Computed values

According to PBEsol, the (101̄0) Sn₂PbSSe₂ surface [P3̄m1, #164] (3.6 Å thick film) has an electron affinity of 4.39 eV. At the vdW-DF-cx level, WTi₃ [Fm3̄m, #225] (remark: doubtful: it includes the strain energy of another functional's geometry) shows an energy of mixing from W and Ti in the Im-3m structure of -37.43 meV/atom. Experiment gives HfTiO4 (orthorhombic alpha-PbO2 type, disordered, Pbcn) a formation enthalpy of -2034 kJ/mol (powder, 298 K, oxide-melt solution calorimetry with tabulated oxide enthalpies). According to TPSS, ordered Hf₀.₅Ti₀.₅O₂ [P2₁2₁2, #18] (remark: doubtful: it includes the strain energy of another functional's geometry) has a formation energy of -3.29 eV per atom. At the MACE-MPA-0 (machine-learned potential) level, Sn₂TiZrBa₄O₁₂ [I4/mmm, #139] shows a volume of 14.4 Å³ per atom.